DFT results

Ca2Mg2Ag3AuZn2 [C2] by DFT (r2SCAN) -> formation energy -0.3 eV per atom
Ge3Si [P-4m2], -1.5% uniaxial strain along [001] by r2SCAN-L -> volume 22 Å³ per atom
orthorhombic Au₂BaP₄ [Fddd, no. 70], +1% biaxial strain parallel to (010) by HISS (remark: without LO-TO splitting) -> highest zone-center phonon 493 cm⁻¹
ilmenite-type NbNaO₃, -2% biaxial strain parallel to (0001) by DFT (r2SCAN) -> volume 12 Å³ per atom; vs expt.: unstrained NbNaO3 (R-3): volume = 12.83 Å³/atom (diffraction)
hexagonal CuAuBa₂P₂ [P6̄m2, no. 187] by vdW-DF-cx -> density of states within about 0.2 eV of the Fermi level 0.160 states/eV per atom
Cl3F [Cmc21], at 4 GPa by rVV10 (remark: without LO-TO splitting) -> highest zone-center phonon 452 cm⁻¹
monoclinic NbBiO₄ [C2/c, no. 15] by optB86b-vdW -> calculated band gap 2.6 eV; vs expt.: NbBiO4 (phase not stated): band gap = 3.5 eV
tetragonal ordered Sn₀.₃₇₅Ge₀.₆₂₅ [P4̄m2, no. 115], +1.5% (110) biaxial strain, out-of-plane dimension fixed by DFT-PBEsol (remark: without LO-TO splitting) -> highest zone-center phonon 241 cm⁻¹
tetragonal AgKSe [P4/nmm, no. 129], +3.6% shear, axes [001] and [110] by DFT (r2SCAN) -> energy relative to the unstrained cell 1.306 meV/atom, shear stress 0.447 GPa
monoclinic HgSr₂O₂Br₂ [C2/m, no. 12] by DFT (r2SCAN) -> volume 24 Å³ per atom
tetragonal LiAg₂SbTe₄ [I4̄2m, no. 121] by PET-OMAD-S (machine-learned potential) -> lowest optical phonon at the zone centre (negative if imaginary) 35.88 cm⁻¹
trigonal InSc₂N₃ [P3̄m1, no. 164] by GW (G₀W₀@r2SCAN) -> calculated smallest direct gap 3.311 eV
Sn6SSeTe4 [P3m1] by DFT (LDA) -> formation energy -0.3 eV per atom
cubic Pd [Fm3̄m, no. 225], -1.6% biaxial strain parallel to (110) by hybrid DFT (HSE06) -> calculated band gap 0.0 eV; vs expt.: unstrained Pd (Fm-3m): band gap = 0 eV (a metal, no gap)
monoclinic MgSiN₂ [Cm, no. 8] by DFT (LDA) -> calculated band gap 2.3 eV; vs expt.: MgSiN2 (Pna21): band gap = 5.6 eV (X-ray emission and absorption)
Rb2K3LiO2Te [Pmm2] by SevenNet-0 (machine-learned potential) -> shear modulus (Hill average) 6.41 GPa, Young's modulus (Hill average) 17.38 GPa, Poisson's ratio (Hill average) 0.355, longitudinal speed of sound in a polycrystal 3.229 km/s, transverse speed of sound in a polycrystal 1.530 km/s, elastic Debye temperature 163.8 K